Crystal & Space group & Case & Method & Remark & Result & experiment \\
\hline
TlAsSe2 & P2_1/c, #14 & - & r2SCAN meta-GGA & - & formation enthalpy -0.29 eV/atom & - \\
1T-TiS2 & - & - & r2SCAN+rVV10 & - & volume per atom 19.3 Å³/atom & volume 19.14 Å³/atom (diffraction) \\
Sr(OH)2 & Pnma & - & revTPSS & - & volume per atom 11.8 Å³/atom & - \\
elpasolite Cs2AgInCl6 & - & - & revPBE & - & formation enthalpy -1.35 eV/atom & - \\
CoP3 skutterudite & - & - & B3LYP & - & C33 310 GPa; C44 120 GPa; C66 120 GPa & - \\
diaspore (AlO(OH)) & Pnma, #62 & - & optB88-vdW & - & formation enthalpy -2.51 eV/atom & formation enthalpy -2000 kJ/mol for Al2O3(H2O) (diaspore, 298 K) \\
bismuthinite (Bi2S3) & Pnma & on the r2SCAN+rVV10 structure & G0W0 and the Wannier-Mott model, for the lowest exciton, which may be dark or indirect & with the binding by the Wannier–Mott model & calculated optical gap 1.95 eV & band gap 1.25 eV (orthorhombic) \\
alpha-quartz GeO2 & - & - & HSE06 hybrid DFT & - & calculated direct gap Eg^dir 5.60 eV & band gap 6.6 eV (hexagonal, quartz type) \\
reedmergnerite (NaSi3BO8) & - & - & BLYP & - & calculated band gap 5.06 eV & - \\
matlockite-type SrClF & P4/nmm & - & B3LYP & - & bulk modulus B 48 GPa & bulk modulus 53.7 GPa \\
Ca3WO6 & P2_1/c, #14 & - & revPBE+D3 & - & volume per atom 12.9 Å³/atom & volume 12.91 Å³/atom (diffraction) \\
A15 V3Ge & - & - & vdW-DF-cx & - & isotropic shear modulus 47.7 GPa; tensile modulus (isotropic) 133 GPa; orientation-averaged Poisson's ratio 0.389; C11 253 GPa; C12 173 GPa; C13 173 GPa & C11 286.6 GPa (A15, single crystal, 77 K), C12 113.3 GPa (A15, single crystal, 77 K) \\
rock salt YN & - & on the r2SCAN structure & DD-r2SCANH with spin-orbit coupling & - & calculated direct gap Eg^dir 1.55 eV & smallest direct gap 1.45 eV (powder, optical absorption edge) \\
CdI2-type CoBr2 & - & - & HSE06 hybrid DFT & of the electrons alone, at long wavelengths & refractive index 1.86; linear birefringence 0.321 & - \\
D024 TiPd3 & P6_3/mmc, #194 & - & vdW-DF-cx & - & formation enthalpy -0.68 eV/atom & formation enthalpy -260 kJ/mol, or -0.6737 eV/atom (powder, direct synthesis calorimetry) \\
Ba2SmInSe5 & Cmc21 & - & DFT-LDA & - & volume per atom 28.2 Å³/atom & volume 29.67 Å³/atom (153 K, diffraction) \\